Calculated properties

We ran r2SCAN meta-GGA on w-boron nitride and found that its calculated bandgap is 5.72 eV. When BN (phase not stated) is measured, the band gap is 6.4 eV (300 K, indirect).
We ran GGA-PBE on LuTaO4 in Cmmm and found that its calculated bandgap is 2.80 eV.
We ran HSE06@PBE on monoclinic GaAl3O6 in Cm (biaxially strained by +4.5% in the (010) plane) and found that its calculated bandgap is 4.76 eV. In experiments on GaAl3O6 (alloy, R-3c), the band gap is 7.88 eV (film, XPS energy-loss onset).
When In7PAs6 in R3 is calculated with GGA-PBEsol, the calculated bandgap is 0.00 eV.